First-principles data

Task: estimate the r2SCAN+rVV10 result for Mg2In2Te5 (P-3m1).
Answer: shear modulus G 15 GPa and Young modulus 38 GPa

Measurements on Zn0.8Mg0.2O (P63mc) find an electron affinity of 3.7 eV (film, UPS and UV-vis Tauc gap).
Task: estimate the r2SCAN+rVV10 result for tetragonal MgO5Zn4(310) (I4/m).
Answer: ionization potential (semilocal DFT) 5.16 eV and electron affinity (semilocal DFT) 3.12 eV

Task: estimate the r²SCAN result for trigonal Al35As36Sn (P-3m1).
Answer: shear modulus G 42 GPa and Young modulus 110 GPa

Q: What does LDA give for La4CoIn (C2/m)?
A: The shear modulus G is 17 GPa and the Young modulus is 45 GPa.

Q: What does HSEsol give for triclinic CrCu3P12Si8 (P1)?
A: The calculated E_g is 0.58 eV.

Q: What does a hybrid's calculation of manganese's light (HSE06 ΔSCF on r2SCAN+U's structure, scaled to measurement) give for tetragonal Ga2S4Zn (P-42m)?
A: The emission energy E_em of Mn²⁺ is 1.973 eV.

Task: estimate the r2SCAN+rVV10 result for inverse perovskite OSnSr3.
Answer: B_0 51 GPa

Q: What does r2SCAN, Reuss's bound at 300 K give for Lu2Sn2O7 (Fd-3m)?
A: The r2SCAN Reuss-averaged bulk modulus at 300 K is 184.2 GPa.

Task: estimate the r²SCAN result for Bi15FeV16O64 (I-4m2).
Answer: atomic volume 14.1 Å³ per atom

Q: What does r²SCAN give for monoclinic Mg2N3Ta(10-1) (C2/m)?
A: The ionization energy is 4.51 eV.

Task: estimate the r²SCAN result for tetragonal C4HfZr4 (I4/m).
Answer: atomic volume 14.5 Å³ per atom

Experiment gives I2Pb (P-3m1) a band gap of 2.3 eV, a band gap of 2.34 eV (298 K) and a density of 6.16 g/cm³ (specific gravity).
Task: estimate the HSE06+D3 result for trigonal I2Pb (P-3m1).
Answer: calculated minimum direct band gap 2.80 eV, calculated E_g^SOC 1.91 eV, calculated density 6.35 g/cm^3 and decomposition energy ΔE_d (compound minus competing phases) -673 meV atom⁻¹